Computed values

MnCo4Ni4 [I4/mmm, No. 139], (100)-oriented surface, 11.1 Å slab by PBEsol => average nearest-neighbor distance ⟨d_NN⟩ 2.391 Å, extent of the slab's atomic coordinates along the surface normal 9.720 Å, minimum atomic pair distance r_min 2.308 Å
In3AlP2Sb2 [Amm2, No. 38], neutral phosphorus on the antimony site (PSb) (next to 2 Al and 2 In), 32-atom supercell by r2SCANh => calculated largest spacing between adjacent energy levels near the Fermi level 0.820 eV, calculated energy gap between occupied and unoccupied states 0.820 eV
WHfTeS3 [Cm, No. 8] by r2SCAN+rVV10 => volume per atom 22.3 Å3/atom
FeCo3Ni8 [P-31m, No. 162], (10-10)-oriented surface, 7.4 Å slab by LDA => N(E) within ~0.2 eV of E_F 1.346 states/eV per atom, spin polarization P close to the Fermi level -79.95 %, maximum local spin moment 2.598 μB
Sr4Ti3O10 [I4/mmm, No. 139] by TASK => calculated largest spacing between adjacent energy levels near the Fermi level 2.704 eV, calculated energy gap between occupied and unoccupied states 2.704 eV [experimental value: Sr4Ti3O10 (I4/mmm): band gap = 3.39 eV (film, 49.3 nm, in the basal plane, ellipsometry and reflectivity)]
Zn13Al2 [R-3m, No. 166], neutral aluminum self-interstitial (Al_i), 30-atom supercell by r2SCAN => N(E) within ~0.4 eV of E_F 0.225 states/eV per atom
Al4PAsSb2 [Cm, No. 8] by r2SCAN => ΔE_f -0.43 eV/atom
hexagonal perovskite Ba5Ta4O15, ruthenium dopant on a tantalum site (RuTa) (3-fold site), 1 out of 4 by BLYP => cell spin magnetic moment 3.003 μB, maximum local spin moment 1.743 μB
AlNbO4 [P2/c, No. 13], (001)-oriented surface, 9.7 Å slab by HSE06 => CBM depth below vacuum 3.49 eV
PtAu3 [Pmmm] by r2SCAN-L => N(E) within ~0.2 eV of E_F 0.365 states/eV per atom, mean Fermi speed 7.936 10⁵ m/s
Cu2Ni3Ge2 [R-3m, No. 166] by MACE-MPA-0 (machine-learned potential) => K_0 139 GPa
Rh2AgZn3 [Cmmm], neutral Ag-on-Zn antisite (14-fold site), 24-atom cell by WC => N(E) within ~0.4 eV of E_F 0.261 states/eV per atom
VCr [Fd-3m], (111) surface, 16.6 Å film by LDA => vacuum work function 4.15 eV
Ta2Ir2Au [P4/mbm, No. 127], neutral iridium on the tantalum site (IrTa), 30-atom supercell by LDA => N(E) within ~0.4 eV of E_F 0.581 states/eV per atom
Y2Ir3PtSi4 [C222], As substituting for Si (site 3 of 3), 1 in 12 by PBEsol => energy of substitution 0.87 eV
Y5Ge3 [Fmmm, No. 69], indium dopant on a germanium site (InGe) (9-fold site), 1 out of 12 by BEEF-vdW => N(E) within ~0.4 eV of E_F 0.993 states/eV per atom
ScPd2Sn [P63/mmc, No. 194], (10-10)-oriented surface, 7.7 Å slab by r2SCAN+SOC (remark: doubtful: it includes the strain energy of another functional's geometry) => specific surface energy 1.57 J/m^2
Ti2V2GaS8 [Imm2, No. 44] by HSE06 => maximum local spin moment 2.006 μB
TaMo [I4/mmm, No. 139] by r2SCAN => unit-cell parameter a 4.540 Å, c-axis length 12.95 Å
Ca2V2O7 [C2/m, No. 12], (110)-oriented surface, 11.2 Å slab by r2SCAN => specific surface energy 0.60 J/m^2
Ta5RhPt4 [P4/mmm], (101) surface, 11.1 Å film by AM05 => vacuum work function 4.16 eV
FeCoPt2 [I4/mmm] by PBEsol (remark: without LO-TO splitting) => top zone-centre optical mode 258 cm-1
HfSnSSe3, neutral selenium vacancy defect (VSe) (site 3 of 3) in a sheet, 24-atom supercell by MS1 (remark: doubtful) => ionization energy 5.89 eV
Cd2Zn3O5 [Imm2, No. 44], lanthanum dopant on a cadmium site (LaCd), 1 out of 6 by r2SCAN+D4 => energy of substitution -4.55 eV
K2NaI3 [Immm, No. 71] by DD-r2SCANH => calculated largest spacing between adjacent energy levels near the Fermi level 6.205 eV, calculated energy gap between occupied and unoccupied states 6.205 eV
Fe2CoPtB2 [Fmm2, No. 42], (110)-oriented surface, 3.7 Å slab by r2SCAN => net spin moment 1.23 Bohr magnetons per atom
SnF3 [Fm-3m, No. 225], (001)-oriented surface, 8.7 Å slab by r2SCAN => specific surface energy 0.04 J/m^2
LaNbSi3 [P63/mmc, No. 194], (11-20)-oriented surface, 6.2 Å slab by PET-MAD-S 1.6 (machine-learned potential) => specific surface energy 1.62 J/m^2
Co5Ga3Sn2 [P21/m, No. 11], neutral tin self-interstitial (Sn_i), 40-atom supercell by r2SCAN+rVV10 (remark: doubtful: a missing or small moment may come from starting with too little spin, or none) => N(E) within ~0.4 eV of E_F 0.870 states/eV per atom
Ru2Co3Cu5 [P-6m2] by PBEsol => unit-cell parameter a 2.563 Å, c-axis length 20.30 Å
InAl3P3As [Cm, No. 8] by r2SCAN => unit-cell parameter a 13.21 Å, lattice parameter b 3.979 Å, c-axis length 6.895 Å
Fe3Co2Pd [P4/mmm, No. 123] by r2SCAN+rVV10 => ΔE_f -0.15 eV/atom